Simulation summary

crystal & space group & system & measured & method & remark & result \\
\hline
Ba2Cu4Sn2SeS5Te2 & P1 & - & - & PET-OMat-S+D3(BJ) (machine-learned potential) & - & Voigt–Reuss–Hill shear modulus 16.99 GPa; Hill Young's modulus E_H 44.35 GPa; Poisson's ratio (Voigt–Reuss–Hill average) 0.305; longitudinal sound velocity v_l (polycrystalline) 3.412 km s⁻¹; shear sound speed (polycrystalline) 1.807 km s⁻¹; Debye temperature from elastic constants 205.3 K \\
VSi4C4Sn & Cm & - & - & SevenNet-0 (machine-learned potential) & - & Voigt–Reuss–Hill shear modulus 61.45 GPa; Hill Young's modulus E_H 163.9 GPa; Poisson's ratio (Voigt–Reuss–Hill average) 0.334; longitudinal sound velocity v_l (polycrystalline) 7.389 km s⁻¹; shear sound speed (polycrystalline) 3.689 km s⁻¹; Debye temperature from elastic constants 536.2 K \\
Ti4C3Sb & R-3m & - & - & PET-OMAD-S (machine-learned potential) & - & Voigt–Reuss–Hill shear modulus 98.55 GPa; Hill Young's modulus E_H 249.2 GPa; c11 318.5 GPa; c12 114.2 GPa; c13 94.75 GPa; c33 340.9 GPa \\
In2BiTe & P4/mmm & - & - & PET-OMat-S (machine-learned potential) & - & Voigt–Reuss–Hill shear modulus 12.83 GPa; Hill Young's modulus E_H 34.11 GPa; c11 51.08 GPa; c12 42.39 GPa; c13 7.86 GPa; c33 81.47 GPa \\
Cs2Ca2PAs & P4mm & cell parameters taken from Cs2Sr2PAs & - & MACE-MPA-0 (machine-learned potential) & - & Voigt–Reuss–Hill shear modulus 6.72 GPa; Hill Young's modulus E_H 16.87 GPa; c11 31.81 GPa; c12 0.46 GPa; c13 9.76 GPa; c33 10.34 GPa \\
Nb4Al3 & P6/mmm & - & - & PET-OMAD-S (machine-learned potential) & - & Voigt–Reuss–Hill shear modulus 86.71 GPa; Hill Young's modulus E_H 217.9 GPa; c11 260.4 GPa; c12 90.30 GPa; c13 83.47 GPa; c33 309.0 GPa \\
ScPd6Sb & P4/mmm & - & - & SevenNet-l3i5 (machine-learned potential) & - & Voigt–Reuss–Hill shear modulus 41.66 GPa; Hill Young's modulus E_H 114.8 GPa; c11 236.9 GPa; c12 97.85 GPa; c13 132.3 GPa; c33 204.2 GPa \\
Fe3Co4 & I4/mmm & - & - & MACE-MPA-0 (machine-learned potential) & - & Voigt–Reuss–Hill shear modulus 97.53 GPa; Hill Young's modulus E_H 252.8 GPa; c11 287.0 GPa; c12 168.2 GPa; c13 168.8 GPa; c33 272.7 GPa \\
MgSbS2I & C2/m & - & - & PET-OMAD-S (machine-learned potential) & - & Voigt–Reuss–Hill shear modulus 23.19 GPa; Hill Young's modulus E_H 57.79 GPa; Poisson's ratio (Voigt–Reuss–Hill average) 0.246; longitudinal sound velocity v_l (polycrystalline) 3.866 km s⁻¹; shear sound speed (polycrystalline) 2.245 km s⁻¹; Debye temperature from elastic constants 256.0 K \\
Sr2CuO2I & R-3m & - & - & SevenNet-l3i5 (machine-learned potential) & - & Voigt–Reuss–Hill shear modulus 18.90 GPa; Hill Young's modulus E_H 49.92 GPa; c11 75.62 GPa; c12 35.67 GPa; c13 27.70 GPa; c33 84.63 GPa \\
C5As4 & R3c & - & - & PET-MAD-S 1.6+D3(BJ) (machine-learned potential) & doubtful: the cell is unstable against strain in DFT & Voigt–Reuss–Hill shear modulus 8.00 GPa; Hill Young's modulus E_H 17.53 GPa; c11 17.22 GPa; c12 6.44 GPa; c13 -5.17 GPa; c33 39.36 GPa \\
Rb2BaSn2Se4 & C2/m & - & - & PET-OMat-S (machine-learned potential) & - & Voigt–Reuss–Hill shear modulus 6.20 GPa; Hill Young's modulus E_H 16.58 GPa; Poisson's ratio (Voigt–Reuss–Hill average) 0.337; longitudinal sound velocity v_l (polycrystalline) 2.395 km s⁻¹; shear sound speed (polycrystalline) 1.188 km s⁻¹; Debye temperature from elastic constants 120.0 K \\
manganese(II) telluride (MnTe) & I4/m & - & MnTe (F-43m): Young's modulus = 34 GPa (film, nanoindentation on the) & DFT (r2SCAN) & doubtful: the cell is unstable against strain in DFT & Voigt–Reuss–Hill shear modulus 13.86 GPa; Hill Young's modulus E_H 37.10 GPa; c11 45.80 GPa; c12 31.39 GPa; c13 26.94 GPa; c33 96.25 GPa \\
Ag2HgSnS2Te2 & C2 & - & - & PET-MAD-S 1.6 (machine-learned potential) & - & Voigt–Reuss–Hill shear modulus 13.11 GPa; Hill Young's modulus E_H 35.68 GPa; Poisson's ratio (Voigt–Reuss–Hill average) 0.361; longitudinal sound velocity v_l (polycrystalline) 3.124 km s⁻¹; shear sound speed (polycrystalline) 1.459 km s⁻¹; Debye temperature from elastic constants 159.6 K \\
LiI & P63/mmc & - & LiI (Fm-3m): Poisson's ratio = 0.264 (single crystal, 300 K), longitudinal speed of sound = 2.85 km/s (298 K); LiI (NaCl structure, Fm-3m): shear modulus = 10.89 GPa (polycrystal, 298 K, Voigt-Reuss-Hill average of single-crystal constants, from single-crystal elastic constants), Young's modulus = 27.45 GPa (polycrystal, 298 K, Voigt-Reuss-Hill average of single-crystal constants, from single-crystal elastic constants), transverse speed of sound = 1.609 km/s (polycrystal, derived from elastic constants and density, VRH average) & vdW-DF-C09 & - & Voigt–Reuss–Hill shear modulus 15.43 GPa; Hill Young's modulus E_H 38.33 GPa; Poisson's ratio (Voigt–Reuss–Hill average) 0.242; longitudinal sound velocity v_l (polycrystalline) 3.242 km s⁻¹; shear sound speed (polycrystalline) 1.892 km s⁻¹ \\
Mo6CoMn2Ni3 & P4mm & - & - & PET-OMat-S (machine-learned potential) & - & Voigt–Reuss–Hill shear modulus 56.76 GPa; Hill Young's modulus E_H 156.0 GPa; c11 383.5 GPa; c12 113.1 GPa; c13 158.8 GPa; c33 253.8 GPa \\